Formula	Space group	Case	Method	Calculated band gap [eV]	measured
B20 AlPt	-	ε$_{biax}$ = +1.6% in the (111) plane	optPBE-vdW	0.0	unstrained AlPt (cubic chiral B20 (FeSi type), P213): band gap 0 eV (metallic, no gap)
Al$_{2}$As$_{3}$Ga	I-4m2, no. 119	ε$_{biax}$ = -1.2% in the (110) plane	LDA	1.2	-
Zr4CN3	Amm2	on the lattice of Nb4CN3	HSE06	0.0	-
Cd$_{3}$MgS$_{2}$Te$_{2}$	Fmm2, no. 42	-	r2SCAN+rVV10+SOC	1.1	-
Br$_{2}$Cl$_{4}$HfRb$_{2}$	I4/mmm, no. 139	-	r2SCAN+rVV10+SOC	3.8	-
Ag$_{2}$Au	C2/m, no. 12	ε$_{biax}$ = -2.25% in the (001) plane	HSE06	0.0	-
Mg7CdO8	R-3m	on the lattice of Mg7ZnO8	PBEsol	2.8	-
AgGaSSe	I2$_{1}$2$_{1}$2$_{1}$, no. 24	-	HISS	2.4	AgGaSSe (alloy, I-42d): band gap 2.33 eV (nanostructure, UV-vis absorption edge extrapolation)